Computed values

| compound | symmetry | theory | remark | elastic constant C33 [GPa] | elastic constant C44 [GPa] | elastic constant C66 [GPa] | measured |
|---|---|---|---|---|---|---|---|
| chromium germanium carbide MAX phase | P6_3/mmc | LAK | - | 236 | 91.5 | 88.4 | - |
| rhodochrosite (manganese(II) carbonate) | - | r²SCAN+D3 | D3 may have made this false | 128 | 44.2 | 63.5 | C33 133 GPa (Brillouin scattering), C44 44.5 GPa (Brillouin scattering), C66 66 GPa (Brillouin scattering) |
| Cu | Fm-3m | BEEF-vdW | - | 153 | 70.2 | 70.2 | C44 75.8 GPa (fcc, single crystal, listed beside 0 K calculations), C66 75.2 GPa (single crystal) |
| Cs2HgCl4 (cesium tetrachloromercurate) | Pnma | r²SCAN+D3 | - | 13.2 | 1.8 | 1.4 | - |